Task: estimate the r2SCANh result for γ-GeSe (P6_3mc).
Answer: calculated width of the largest electronic gap close to EF 0.439 eV and calculated electronic gap between occupied and empty levels 0.439 eV
When GeSe (P63mc) is measured, the optical gap is 0.5 eV (nanostructure, doped, 295 K, synchrotron FTIR absorbance).

Q: What does HSEsol give for RbFeMo2O8 (rubidium iron molybdenum oxide) (P-3) (remark: not the ground state)?
A: The calculated bandgap is 3.57 eV.

Task: estimate the DFT-PBEsol result for Li2AgI3 (lithium silver iodide) (Cmc2_1).
Answer: polycrystalline shear modulus in the Voigt-Reuss-Hill approximation 4.97 GPa, Young's modulus E in the Hill approximation 13.73 GPa, highest phonon frequency at q = 0 for the cell used in the calculation 304.1 cm⁻¹, AgI–LiI mixing energy (P63mc endmembers as reference) 1.240 meV per atom, Poisson's ratio (Voigt–Reuss–Hill average) 0.381 and vL (polycrystal) 2.450 km/s

Task: estimate the hybrid DFT (HSE06) result for the (10-10) surface plane of intermetallic Ru5Ni (R32) (film thickness 4.0 Å).
Answer: vacuum work function 4.28 eV

Q: What does HISS+SOC give for the (11-20) surface plane of Cd3S2Te (P3m1) (film thickness 6.4 Å)?
A: The calculated lowest direct band-gap energy E_dir is 2.619 eV.

Q: What does GAM give for a neutral Y vacancy in Y6UO12 (R-3) (38-atom cell, from the pure elements) (remark: doubtful: it includes the strain energy of another functional's geometry)?
A: The defect formation enthalpy ΔHf is 12.11 eV.

Task: estimate the DFT-PBEsol result for the (100) surface plane of intermetallic YPdAuAg (I-4m2) (film thickness 4.2 Å) (remark: doubtful).
Answer: electronic DOS in a window of about ±0.2 eV centered on the Fermi energy 0.472 states/eV per atom

Q: What does PBEsol+D3(BJ) give for the (100) surface of SrAu2SnS4 (I222) (6.5 Å film)?
A: The EA is 3.41 eV.

Q: What does DFT (LDA) give for V5Al2 (C2/m)?
A: The electronic DOS in a window of about ±0.2 eV centered on the Fermi energy is 1.224 states/eV per atom.

Task: estimate the DFT-PBEsol result for a (101) slab of intermetallic CaCu4Zn4 (about 11 Å thick, orientation given in the ordered crystal's axes, with manganese in place of the outermost copper).
Answer: mean nearest-neighbour distance 2.470 angstrom, thickness t measured between outermost atomic centres 10.56 angstrom and substituent–host NN distance in the slab 2.468 angstrom

Task: estimate the HISS result for the (010) surface plane of PbS2 (lead sulfide) (Pnnm) (film thickness 10.5 Å).
Answer: calculated bandgap 1.70 eV

Q: What does DFT (r2SCAN) give for Zn_{Rh}^{0} in intermetallic RhAg3Zn4 (P4/mmm) (32-atom supercell)?
A: The electronic DOS in a window of about ±0.4 eV centered on the Fermi energy is 0.261 states/eV per atom.

Task: estimate the optB88-vdW result for Pt_{Ir} in intermetallic YIrSn (Pnma) (1/8 substitution).
Answer: electronic DOS in a window of about ±0.4 eV centered on the Fermi energy 0.575 states/eV per atom

Task: estimate the DFT (r2SCAN) result for Zn_{Au} (4-fold site) in FrAuCl3 (francium gold chloride) (I4/mmm) (1/8 substitution) (remark: doubtful).
Answer: M_tot per cell 0.500 Bohr magnetons and maximum local spin moment 0.092 Bohr magnetons

Q: What does PBE0 give for a neutral Ga-on-Al antisite in MgZnGa2Al2O8 (Imm2) (28-atom cell)?
A: The calculated width of the largest electronic gap close to EF is 6.035 eV and the calculated electronic gap between occupied and empty levels is 6.035 eV.

Task: estimate the hybrid DFT (HSE06) result for the (100) surface plane of KHS (Cmcm) (film thickness 9.3 Å).
Answer: film thickness measured between the outermost atomic centers 9.060 angstrom and minimum atomic pair distance r_min 1.336 angstrom